First-principles data

tetragonal In2AlAs3(100) surface (I-4m2), film 8.4 angstroms in thickness by DFT (LDA) => ionization energy 5.19 eV
trigonal Cd2AsBr(11-20) surface (P3m1), film 9.0 angstroms in thickness by DFT-PBEsol => ionization energy 5.17 eV
MoSeTe (P-3m1), sheet, 2 layers by DFT-PBEsol => ionization energy 5.53 eV
ilmenite-type magnesium metastannate(0001) surface (R-3), film 4.8 angstroms in thickness by DFT-PBE => ionization energy 5.60 eV
argutite (germanium oxide), (100) facet, film 4.4 angstroms in thickness by PBE+D3(BJ) => ionization energy 8.70 eV
cubic Rb2KScH6(110) surface (Fm-3m), film 13.0 angstroms in thickness by DFT-PBE => ionization energy 4.63 eV
alpha-elemental tin(111) surface, H-terminated 7.5 Å slab by DFT-PBEsol => ionization energy 4.67 eV
trigonal InTiAs2(11-20) surface (P3m1), film 6.3 angstroms in thickness by DFT-PBE => ionization energy 4.86 eV
hexagonal InS (indium(II) sulfide) (P63/mmc), sheet, 1 layer thick by DFT (LDA) => ionization energy 6.54 eV
rhombohedral InSbSeTe2 (R3m), sheet, 1 layer thick by r²SCAN+rVV10 (remark: doubtful) => ionization energy 4.74 eV
CdCl2 (cadmium dichloride), sheet by rev-vdW-DF2 => ionization energy 8.13 eV
Bi2Sb2Se3Te3 (Cm), sheet, 1 layer by r²SCAN+rVV10 (remark: doubtful) => ionization energy 5.79 eV
cubic indium monophosphide(110) surface (F-43m), film 16.9 angstroms in thickness by PBEsol+D3 => ionization energy 5.12 eV; vs experimental value: ionisation energy 5.85 eV ((110) face, photoemission)
monoclinic Ga5P2As3(010) surface (Cm), film 7.9 angstroms in thickness by HSE06@PBE => ionization energy 5.47 eV
rhombohedral Cd2SSe(11-20) surface (R-3m), film 4.0 angstroms in thickness by optB86b-vdW => ionization energy 5.50 eV
InSb, (110) film, about 12 Å thick, with P for the outermost Sb by DFT-PBE => ionization energy 4.75 eV
In5GaTe6, sheet by HSE03 => ionization energy 5.72 eV
monoclinic SnPtS2Se2 (Pm), sheet, 2 monolayers by vdW-DF-cx (remark: doubtful) => ionization energy 6.03 eV
BN (boron nitride), substitutional silicon impurity at the boron site (SiB) in a sheet, 1 of 16 replaced by DFT (LDA) => ionization energy 4.58 eV
rhombohedral InGa4Sb5(11-20) surface (R3m), film 4.4 angstroms in thickness by DFT-PBE => ionization energy 4.83 eV
LaTaO4 (P2/c), (010) surface, 5.7 Å film by vdW-DF-C09 => ionization energy 6.72 eV
Cd5S3Se2 (R3m), (11-20) surface, 8.5 Å film by PBE+D3(BJ) => ionization energy 5.80 eV
moganite (silicon(IV) oxide), (001) facet, film 10.3 angstroms in thickness by HSE06@PBE => ionization energy 8.03 eV; vs experimental value: SiO2 (amorphous): ionisation energy 9.4 eV
GaBP2 (P3m1), (11-20) surface, 5.3 Å film by HSE06@PBE => ionization energy 5.74 eV